Calculated properties

According to DFT-r2SCAN, ScHfN2 [R-3m] has a formation energy per atom of -2.11 eV/atom.

According to DFT-r2SCAN, ScMoO4 [P-1] has a formation energy per atom of -2.81 eV/atom.

As measured, MgNb2O6 (Pbcn) has a formation enthalpy of -2576 kJ/mol (powder, DSC heat of reaction of MgO with Nb2O5). According to DFT-HSE06, magnesium metaniobate [P2_1/c] has a formation energy per atom of -2.81 eV/atom.

At the DFT-HSE06 level, NaAg7Al8O16 [P-6m2] shows a formation energy per atom of -2.07 eV/atom.